First-principles data

Within r2SCAN+rVV10, Rb3BAs2 [C2/c] is found to have a volume of 33.9 Å³ per atom. In the lab, it shows a volume of 34.62 Å³/atom (diffraction).

delafossite copper gallium oxide [R-3m] (under biaxial strain of -0.5% in the (10-10) plane) was studied in PET-OMat-S+D3(BJ) (machine-learned potential), where its volume equals 11.0 Å³ per atom. In the lab, unstrained CuGaO2 (R-3m) shows a volume of 11.32 Å³/atom (diffraction).

Zn7S2Se3Te2 [R3m] was studied in Stillinger-Weber (force field), where its volume equals 23.8 Å³ per atom.

CaBi2HfO6 [R3] (external pressure of 6 GPa) was studied in r2SCAN, where its volume equals 14.0 Å³ per atom.

Within GAM, AlGa3P2N2 [I4/mmm] is found to have a volume of 13.4 Å³ per atom.

Within r2SCAN, FeIr2Al3 [P4/mmm] is found to have a volume of 12.7 Å³ per atom.

Within SCAN, Cu2Si [Fm-3m] is found to have a volume of 13.6 Å³ per atom.

monoclinic silicon arsenide (external pressure of 6 GPa) was studied in rev-vdW-DF2, where its volume equals 20.1 Å³ per atom.

Cu2GeS2Te [Cm] was studied in MACE-MPA-0 (machine-learned potential), where its volume equals 21.5 Å³ per atom.

Within PBEsol, La3YC8 [Immm] is found to have a volume of 15.8 Å³ per atom.

Cd3ZnSe4 [R3m] was studied in PBEsol, where its volume equals 26.6 Å³ per atom.

TaVPt6 [Cmmm] was studied in r2SCAN, where its volume equals 15.2 Å³ per atom.

BaAgI2Br [C2] was studied in r2SCAN, where its volume equals 39.4 Å³ per atom.

RuPtNiAl3 [P4mm] was studied in SOGGA11, where its volume equals 13.5 Å³ per atom.

Within GFN1-xTB (tight binding), Ag7P [Fm-3m] is found to have a volume of 18.2 Å³ per atom.

Na2CuAsS4 [I-42m] was studied in r2SCAN, where its volume equals 22.7 Å³ per atom.

Cu2TeS [Cmc21] was studied in HSE06, where its volume equals 21.2 Å³ per atom.

Cd2Mg4S3Se3 [P3m1] was studied in PBEsol, where its volume equals 25.0 Å³ per atom.

wolframite-type gallium tantalate [P2/c] (under biaxial strain of -2.4% in the (001) plane) was studied in r2SCAN, where its volume equals 10.3 Å³ per atom.

Al2O3 [R3m] was studied in vdW-DF3-opt2, where its volume equals 9.2 Å³ per atom. Experimentally, Al2O3 (R-3c) has a volume of 8.50 Å³/atom (diffraction).

Ga4NP2Sb [P-4m2] was studied in HSE03, where its volume equals 19.6 Å³ per atom.

ZnZr3O [Pm-3m] was studied in HSE06, where its volume equals 17.1 Å³ per atom.

Within LDA, RuIr2 [P-3m1] is found to have a volume of 13.5 Å³ per atom.

Within r2SCAN, Rb2CsIrO6 [Fm-3m] is found to have a volume of 20.5 Å³ per atom.

Within HSE06, Ti2Ni [I4/mmm] (+2.4% biaxial strain in the (001) plane) is found to have a volume of 14.7 Å³ per atom. As measured, unstrained Ti2Ni (Fd-3m) has a volume of 15.11 Å³/atom (diffraction).

Ti4CdC2P [P-6m2] was studied in r2SCAN, where its volume equals 13.8 Å³ per atom.

Within HISS, InBiO4 [Cmmm] is found to have a volume of 12.9 Å³ per atom.

Within HSE06, SnGe3S2Se2 [R3m] (-1% biaxial strain in the (0001) plane) (remark: doubtful: it relaxed to a cell whose proportions differ from the given one's by over 8%) is found to have a volume of 23.4 Å³ per atom.

Within r2SCAN, Ag2CdZrTe4 [I-42m] is found to have a volume of 34.0 Å³ per atom.

Within AM05, MgZnO2 [P-6m2] is found to have a volume of 11.3 Å³ per atom.

Pb3S2Se [C2/c] was studied in PET-OMat-S (machine-learned potential), where its volume equals 28.1 Å³ per atom.

Within optB88-vdW, A-type Y2O3 [P-3m1] is found to have a volume of 13.6 Å³ per atom. As measured, Y2O3 (Ia-3) has a volume of 15.07 Å³/atom (298 K, diffraction).